Calculations on FeBe$_3$ (No. 194) (spin-paired calculation) with DFT-PBE yield a volume of 8 Å³ per atom.

Calculations on Tl$_2$PbF$_6$ (No. 164) with DFT-HSE06 yield a volume of 19 Å³ per atom.

With PBEsol+DMFT at 600 K with a fixed double counting, paramagnetic, we obtain for Co$_9$Ni$_7$H$_4$ (No. 160) (double counting: fixed, kelvin: 600) a paramagnet's gap by DMFT of 0.0 eV and a largest instantaneous local moment along one axis by DMFT of 1.66 μB.

With DFT-r2SCAN, we obtain for RbPdF$_3$ (No. 221) a largest atomic moment of 1.22 μB, a magnetisation of 0.00 T and a lead of parallel spins over the best other order of -385 meV per magnetic atom.

With r2SCAN0, we obtain for RbNaZrF$_6$ (No. 62) a computed least direct gap of 10.48 eV, a density of 3.26 g/cm³ and an energy above competing phases of 19 meV/atom.

Calculations on MgInGaTe$_4$ (No. 82) with HSE06 with spin-orbit coupling yield a share of the conduction edge's spins on one axis in HSE06 of 50 %, an overall share of the conduction edge's spins on one axis in HSE06 of 50 %, a valley splitting of the valence edge in HSE06 of 0.000 meV and an excess of the least direct gap over the band gap with spin-orbit coupling in HSE06 of 0.02 eV.

With r2SCAN+U+rVV10, we obtain for CoMo(OH)6 (P21) a formation energy of -1.3 eV per atom.

Calculations on thulium hydroxide (No. 161) with optB86b-vdW yield a formation energy of -2.0 eV per atom.

Calculations on magnesium germanium nitride (No. 122) with r2SCANh yield a volume of 12 Å³ per atom.

With r2SCAN+rVV10, we obtain for LaZn$_{13}$ (No. 226) a formation energy of -0.2 eV per atom. Experimentally, LaZn13 (Fm-3c) has a formation enthalpy of -277 kJ/mol (give or take 0.023, at 298 K, by solution calorimetry in tin).

With spin-polarised G0W0 from r2SCAN, we obtain for ilmenite-type NiMnO$_3$ (start: r²SCAN) a margin from the conduction edge up to the lowest empty d level by G0W0 from r2SCAN of 0.00 eV.

Calculations on Cs$_2$CaMgCl$_6$ (No. 225) with r2SCAN+rVV10 yield a formation energy of -2.5 eV per atom.

With DFT-PBE, we obtain for ReMnB (No. 62) a volume of 10 Å³ per atom.

Calculations on PbAs$_2$S$_4$ (No. 1) with DFT-PBE yield a volume of 30 Å³ per atom. Measurements on PbAs2S4 (Pnma) find a volume of 23.16 Å³/atom (diffraction).

With DFT-PBE, we obtain for V$_2$CO (No. 166) a density of 5.80 g/cm³, an energy above competing phases of 123 meV/atom, a cohesive energy of 6.59 eV/atom and a states at Fermi level of 0.53 per eV per atom.

Calculations on V$_3$SnN (No. 167) with DFT-r2SCAN yield a density of 6.96 g/cm³, a cohesive energy of 5.02 eV/atom and a states at Fermi level of 0.316 per eV per atom.

Calculations on La$_2$CrO$_6$ (No. 68) with DFT-r2SCAN yield a formation energy of -3.0 eV per atom.

With DFT-r2SCAN, we obtain for CeNiB$_4$ (No. 65) (remark: the magnetic order is undecided) a net magnetic moment of 0.1 μB per atom.

Calculations on cubic Th3P4-type titanium(IV) nitride with DFT-HSE06 yield a computed least direct gap of 1.05 eV.

Calculations on Gd$_2$MoO$_6$ (No. 68) with r2SCAN+rVV10 yield a shear modulus of 51 GPa and a Young's modulus of 134 GPa.

Calculations on SrNi$_2$Ge$_2$ (No. 139) with DFT-PBE yield a net magnetic moment of 0.0 μB per atom.

With HSEsol, we obtain for MgZn2BeTe4 (I-42m) a volume of 27 Å³ per atom.

Calculations on double perovskite Sr$_2$AlSbO$_6$ with G0W0 with spin-orbit coupling yield a computed band gap of 5.1 eV.

Calculations on HfNH (No. 216) with r2SCANh yield a computed band gap of 3.0 eV.